Formula; Symmetry; Case; Theory; Remark; Result; lab value
InCuAu₂; No. 123; -; MS2; -; "electronic DOS in a window of about ±0.2 eV centered on the Fermi energy 0.297 states/eV per atom; ⟨vF⟩ 11.59 10⁵ m/s"; -
ZrTiSi2; P21/m; +1% biaxial strain in the (010) plane, other dimensions held; PBEsol; -; electronic DOS in a window of about ±0.2 eV centered on the Fermi energy 0.327 states/eV per atom; -
ZrHfCo₄Si₄; No. 12; -; r2SCAN; -; electronic DOS in a window of about ±0.2 eV centered on the Fermi energy 0.466 states/eV per atom; -
HfAl3; Pm-3m; on the lattice of HfRh3; PBE; -; electronic DOS in a window of about ±0.2 eV centered on the Fermi energy 0.413 states/eV per atom; -
GaMo₄CP₂; No. 164; -; PBE; -; electronic DOS in a window of about ±0.2 eV centered on the Fermi energy 0.670 states/eV per atom; -
Sc₂SeTe₂; No. 187; +1% (0001) biaxial strain; PBE; doubtful; electronic DOS in a window of about ±0.2 eV centered on the Fermi energy 0.058 states/eV per atom; -
Ni₃Co₄Fe; No. 115; -; PBEsol; doubtful; "electronic DOS in a window of about ±0.2 eV centered on the Fermi energy 1.706 states/eV per atom; spin polarization around the Fermi energy -16.42 %; maximum local spin moment 1.766 μB"; -
TiMoNb3Ru5; Pm; +1% uniaxial strain along [100]; r2SCAN; -; electronic DOS in a window of about ±0.2 eV centered on the Fermi energy 0.641 states/eV per atom; -
AlB2-type titanium diboride; No. 191; -; optB88-vdW; -; electronic DOS in a window of about ±0.2 eV centered on the Fermi energy 0.132 states/eV per atom; -
Nb; Im-3m; -; PBE; -; "electronic DOS in a window of about ±0.2 eV centered on the Fermi energy 1.469 states/eV per atom; ⟨vF⟩ 5.765 10⁵ m/s"; -
NbVCN; No. 156; -; PBEsol; -; "electronic DOS in a window of about ±0.2 eV centered on the Fermi energy 0.514 states/eV per atom; ⟨vF⟩ 3.555 10⁵ m/s"; -
IrRu₃; No. 44; -; PBE; -; "electronic DOS in a window of about ±0.2 eV centered on the Fermi energy 0.838 states/eV per atom; ⟨vF⟩ 5.778 10⁵ m/s"; -
Cu; Fm-3m; -; PBEsol; -; "electronic DOS in a window of about ±0.2 eV centered on the Fermi energy 0.299 states/eV per atom; ⟨vF⟩ 10.85 10⁵ m/s; Voigt–Reuss–Hill shear modulus 60.07 GPa; Young's modulus (Voigt–Reuss–Hill average) 161.1 GPa; C11 209.2 GPa; C12 147.7 GPa"; shear modulus = 45 GPa (291 K), Young's modulus = 120 GPa (293 K, soft), C11 = 176.2 GPa (single crystal, extrapolated to 0 K), C12 = 121.4 GPa (single crystal, 300 K)
RuWCN; P63mc; -; r2SCAN; -; electronic DOS in a window of about ±0.2 eV centered on the Fermi energy 0.587 states/eV per atom; -
WZrSiN; No. 160; -; r2SCAN; -; "electronic DOS in a window of about ±0.2 eV centered on the Fermi energy 0.599 states/eV per atom; ⟨vF⟩ 3.481 10⁵ m/s"; -
AgMo₄; No. 69; -; optB88-vdW; -; electronic DOS in a window of about ±0.2 eV centered on the Fermi energy 0.664 states/eV per atom; -